Simulation summary

At the HSE06 hybrid DFT level, tetragonal intermetallic Fe₆Co₂PdNi in P4mm shows an average DOS within approximately ±0.2 eV of the Fermi level of 0.241 states/eV per atom, a spin polarisation of the electronic states near the Fermi level of -11.51 % and a maximum local spin moment of 3.505 Bohr magnetons.
According to DFT (PBEsol), Zr5Ir4Co in P4/mmm has an average DOS within approximately ±0.2 eV of the Fermi level of 0.864 states/eV per atom, a spin polarisation of the electronic states near the Fermi level of -3.63 % and a maximum local spin moment of 0.544 Bohr magnetons.
At the PET-OMat-S (machine-learned potential) level, monoclinic Au1 Co1 In6 Ni1 Pd1 in Pm shows a mean atomic volume of 20 Å³ per atom.
According to PET-OMAD-S+D3(BJ) (machine-learned potential), hexagonal strontium gallium phosphide SrGa₂P₂ in P6₃/mmc has a mean atomic volume of 21 Å³ per atom.
According to LAK, NbW3S4Se4 in P-6m2 has a calculated E_gap of 0.0 eV.
At the AM05 level, trigonal intermetallic Ni₂AgAl₃ in P3m1 shows an average DOS within approximately ±0.2 eV of the Fermi level of 0.437 states/eV per atom.
At the r2SCAN meta-GGA level, monoclinic Lu6 N2 O3 in C2/m (-1.5% equibiaxial strain in (100)) shows a mean atomic volume of 14 Å³ per atom.
According to DFT (PBEsol), rhombohedral Al2 Ge1 Mn1 O6 in R3 (same cell size and shape as MnAl₂SnO₆) has a VRH shear modulus G of 85.12 GPa, a Young's modulus (Voigt–Reuss–Hill average) of 216.8 GPa, a C11 of 309.8 GPa, a C12 of 122.0 GPa, a C13 of 72.34 GPa and a C33 of 291.7 GPa.
At the PET-OMat-S (machine-learned potential) level, wolframite-type NiMoO₄ in P2/c (at 20 gigapascals) shows a mean atomic volume of 10 Å³ per atom.
According to HSE06 hybrid DFT, Al5Ga3N8 in C222 (-1.5% uniaxial strain along [100]) has a lattice parameter a of 5.713 Å, a cell length b of 8.280 Å, a c-axis lattice parameter of 5.792 Å, a calculated density of 5.529 g/cm^3, a mean distance to the closest neighbouring atom of 2.022 Å and a minimum distance from Ga to its nearest neighbors of 2.030 Å.
At the SCAN0 level, NaClF in I4/mmm (+1.6% biaxial strain in the (110) plane, other dimensions held) shows a calculated E_gap of 4.6 eV.
According to MACE-MPA-0 (machine-learned potential), cubic perovskite TlNiF₃ in Pm3̄m (-1% equibiaxial strain in (110)) has a strain-induced change in total energy of 1.142 meV/atom and an average in-plane normal stress (+ tensile, − compressive) of -1.301 GPa.
At the DFT-LDA level, rhombohedral intermetallic Ru₃Ir₂Cu₂ in R3̄m (remark: doubtful: it includes the strain energy of another functional's geometry) shows a formation energy from the elements of 0.2 eV/atom.
At the vdW-DF-cx level, tetragonal intermetallic Ag₈Ni in I4/mmm shows a mean atomic volume of 16 Å³ per atom.
At the PET-OMat-S (machine-learned potential) level, distorted-rutile NbO₂ in I4₁/a shows a VRH shear modulus G of 91.84 GPa, a Young's modulus (Voigt–Reuss–Hill average) of 241.6 GPa, a C11 of 429.2 GPa, a C12 of 68.87 GPa, a C13 of 157.6 GPa and a C33 of 337.9 GPa. Experiment gives it a shear modulus of 97.7 GPa (tetragonal, 298 K, Hill average from single-crystal constants, ultrasonic pulse), a C11 of 433 GPa (low-temperature phase (distorted rutile), single crystal, low temperature), a C12 of 93 GPa (single crystal, 293 K), a C13 of 173 GPa (295 K, ultrasonic velocities) and a C33 of 388 GPa (low-temperature phase (distorted rutile), at low temperature).
At the rMS-RPBEl level, UPSe in P4/nmm (+1.6% uniaxial strain along [001]) shows a net spin moment of 0.7 μB per atom. In experiments on unstrained UPSe (I4/mmm), the saturation moment per atom is 0.3433 μB (5 K, spontaneous moment from easy-axis magnetisation).
According to SOGGA, rhombohedral Al3 In4 N6 Sb1 in R3m has a mean atomic volume of 15 Å³ per atom.
According to DFT (PBEsol), orthorhombic intermetallic Ta₃Co₅ in Cmmm has a lattice parameter a of 6.847 Å, a cell length b of 7.737 Å, a c-axis lattice parameter of 3.845 Å, a calculated density of 13.65 g/cm^3 and a mean distance to the closest neighbouring atom of 2.507 Å.
According to DFT (PBEsol), orthorhombic intermetallic TaIr in Cmcm has a mean atomic volume of 16 Å³ per atom. In experiments on TaIr (Pmma), the volume is 15.47 Å³/atom (diffraction).
According to TASK, rhombohedral Al1 B5 N4 P2 in R3 (+1% (0001) biaxial strain, out-of-plane dimension fixed) has a hole effective mass (harmonic mean over directions) of 0.675 m_0.
According to DFT (PBEsol), MgMn3SSe3 in P3m1 has a VRH shear modulus G of 12.55 GPa, a Young's modulus (Voigt–Reuss–Hill average) of 34.91 GPa, a C11 of 71.61 GPa, a C12 of 46.58 GPa, a C13 of 42.38 GPa and a C33 of 72.72 GPa.
At the r2SCAN meta-GGA level, Ca2V2Ni11Pd in I4/mmm shows a mean atomic volume of 13 Å³ per atom.
According to PBE0, Hf3ZrPd4Ge4 in Pm has a mean atomic volume of 17 Å³ per atom.
According to vdW-DF, monoclinic O8 Pb2 Si3 in C2/m (remark: doubtful: it includes the strain energy of another functional's geometry) has a formation energy from the elements of -2.1 eV/atom.
According to B1WC, orthorhombic zirconium oxide ZrO₃ in Cmcm (at 4.5 gigapascals) has a calculated E_gap of 4.4 eV.
According to B3PW91, Ga8Te5Se3 in Pm (Pm order with 36% unlike pairs) has a calculated direct band gap of 1.529 eV.
According to revTPSS, Cs5AuO2Te in P4/mmm (-0.75% uniaxial strain along [001]) has a photon energy at which the absorption coefficient reaches 10 μm⁻¹ of 2.792 eV, a reflectivity R(λ = 589 nm) of 13.87 %, a real refractive index (589 nm) of 2.185, an extinction coefficient κ (λ = 589 nm) of 0.053, a real refractive index (193 nm) of 1.458 and an extinction coefficient κ (λ = 193 nm) of 0.983.
According to PBEsol+SOC, tetragonal manganese nitride MnN in I4/mmm (+1% equibiaxial strain in (001)) has an average DOS within approximately ±0.4 eV of the Fermi level of 0.517 states/eV per atom, a maximum local spin moment of 2.941 Bohr magnetons and a maximum on-site orbital magnetic moment (absolute value) of 0.003 Bohr magnetons. Experiment gives unstrained MnN (theta-MnN, tetragonally distorted NaCl type, I4/mmm) an ordered moment of 3.3 μB (for Mn, 300 K, neutron powder diffraction).
According to r2SCAN meta-GGA, BaSrHgGe in F-43m has a mean atomic volume of 32 Å³ per atom.
At the DFT (PBEsol) level, orthorhombic strontium tin silicide Sr₄Sn₃Si in Pmm2 ([001] axis strained uniaxially by -1.5%) shows a mean atomic volume of 32 Å³ per atom.
At the DFT (PBEsol) level, tetragonal intermetallic TiMo₂Cu in P4mm shows a mean atomic volume of 15 Å³ per atom.
At the DFT (PBEsol) level, InAl2As3 in Cc shows a mean atomic volume of 24 Å³ per atom.